Computed values

compound & symmetry & system & method & cell volume per atom [Å³ per atom] & experimental value \\
\hline
Ni3In2PBr & R3m & - & PET-OMat-S (machine-learned potential) & 17 & - \\
Cu₃HgC & Pm3̄m & - & DFT-r2SCAN & 13 & - \\
TaWAs2 & Pmm2 & -1.2% biaxial strain in the (100) plane & PET-OMat-S (machine-learned potential) & 17 & - \\
simple cubic antimony & - & external pressure of 6 GPa & DFT-PBEsol & 27 & Sb (Pm-3m) at ambient pressure: volume 31.55 Å³/atom (diffraction) \\